crystal; space group; system; theory; result; measured
B19 PtV; -; -; PBEsol; "density of states within about 0.2 eV of the Fermi level 0.980 states/eV per atom; mean Fermi velocity 3.147 10⁵ m/s"; -
Al5CuCo4; P4/mmm; -; LDA; density of states within about 0.2 eV of the Fermi level 0.420 states/eV per atom; -
Cd5CaAs4; P-3m1; -; r2SCAN; density of states within about 0.2 eV of the Fermi level 0.088 states/eV per atom; -
zirconium monosulfide; P4/nmm; -3% biaxial strain in the (110) plane; HSE06; density of states within about 0.2 eV of the Fermi level 0.439 states/eV per atom; -
In2B3N3P2; R3m; -; MS0; density of states within about 0.2 eV of the Fermi level 0.154 states/eV per atom; -
InBaP; P63/mmc; -; LDA; "density of states within about 0.2 eV of the Fermi level 0.479 states/eV per atom; elastic constant C11 54.36 GPa; elastic constant C12 59.70 GPa; elastic constant C13 24.74 GPa; elastic constant C33 60.65 GPa; elastic constant C44 28.89 GPa"; -
Ni4CoFe; C2/m; -; PBEsol+SOC; "density of states within about 0.2 eV of the Fermi level 0.885 states/eV per atom; largest spin moment on one atom 2.654 μB; largest orbital moment on one atom, in size 0.072 μB"; -
Ni5Ru; Amm2; +3.6% biaxial strain in the (010) plane, other dimensions held; PBEsol; "density of states within about 0.2 eV of the Fermi level 1.787 states/eV per atom; spin polarisation near the Fermi level -51.96 %; largest spin moment on one atom 0.792 μB; energy relative to the unstrained cell 42.91 meV/atom; mean in-plane stress, positive in tension 15.96 GPa"; -
Al3Cu3Ru; R3m; +1% uniaxial strain along [11-20]; optPBE-vdW; density of states within about 0.2 eV of the Fermi level 0.542 states/eV per atom; -
Al2ZrN; Cmmm; -; MS-B86bl; density of states within about 0.2 eV of the Fermi level 0.491 states/eV per atom; -
Zr2PdMn3Al2; P3m1; +1.6% biaxial strain in the (10-10) plane, other dimensions held; PBEsol; "density of states within about 0.2 eV of the Fermi level 1.041 states/eV per atom; spin polarisation near the Fermi level -29.75 %; largest spin moment on one atom 3.124 μB; energy relative to the unstrained cell 5.812 meV/atom; mean in-plane stress, positive in tension 3.634 GPa"; -
Cr2MoTaC2; Pm; -; HSE03; density of states within about 0.2 eV of the Fermi level 0.574 states/eV per atom; -
Ni3Sb2; Ibam; -1% biaxial strain in the (001) plane; HSE06; "density of states within about 0.2 eV of the Fermi level 0.336 states/eV per atom; energy relative to the unstrained cell 1.925 meV/atom; mean in-plane stress, positive in tension -2.113 GPa"; -
trigonal barium disilicide; -; +1.6% uniaxial strain along [11-20], other dimensions held; r2SCAN; "density of states within about 0.2 eV of the Fermi level 0.285 states/eV per atom; mean Fermi velocity 5.681 10⁵ m/s; energy relative to the unstrained cell 2.126 meV/atom; uniaxial stress, positive in tension 1.797 GPa"; -
Ru2SrSe6; P-31m; -; optB88-vdW; density of states within about 0.2 eV of the Fermi level 0.428 states/eV per atom; -
SrRuO3; I4/mcm; at 3 GPa; r2SCAN+rVV10; "density of states within about 0.2 eV of the Fermi level 0.239 states/eV per atom; spin polarisation near the Fermi level -89.16 %; largest spin moment on one atom 1.423 μB"; SrRuO3 (Pnma): ordered moment = 1.4 μB (for Ru, at a low temperature, by neutron diffraction, on a powder)